Simulation summary

* C₁₈H₁₄Br₄N₂O₆ in P1̄, #2: r²SCAN+rVV10 E_f -0.3 eV atom⁻¹
* NiCuAg₂O₄ in P2/m, #10: r²SCAN+U E_f -0.7 eV atom⁻¹
* CuSc₂Y in Cmcm, #63: DFT-r2SCAN E_f -0.1 eV atom⁻¹
* AuLaSrSe₃ in Cmcm, #63: r²SCAN+rVV10 E_f -1.7 eV atom⁻¹
* LaPt5Si3 in Cmcm: DFT-r2SCAN E_f -1.0 eV atom⁻¹
* Ag₃Sr₂Ge in Pmm2, #25: DFT-r2SCAN E_f -0.3 eV atom⁻¹
* GaAgRhBa₂ in P4/nmm, #129: DFT-r2SCAN E_f -0.4 eV atom⁻¹
* BaTiO3 in P-3m1: DFT-r2SCAN E_f -3.4 eV atom⁻¹; vs experimental value: BaTiO3 (P4mm): formation enthalpy = -1660 kJ/mol (298 K, Barin's thermochemical tables)